How well do first-principles methods describe AgInO2 (R-3m)?

Lattice constant a: calculated: DFT-PBE 3.292 Å | lab: 3.277 Å (3-layer polytype, powder XRD); 3.276 Å (3-layer polytype, powder X-ray diffraction)
Lattice constant c: calculated: DFT-PBE 17.69 Å | lab: 18.875 Å (3-layer polytype, powder X-ray diffraction); 18.887 Å (3-layer polytype, powder XRD)
Band gap: calculated: DFT (LDA) 0.00 eV; DFT-PBEsol 0.00 eV; DFT-PBE 0.00 eV; PBE+D3 0.00 eV | lab: 2.05 eV (3-layer polytype, powder, diffuse reflectance); 2.0 eV; 1.9 eV (α, delafossite)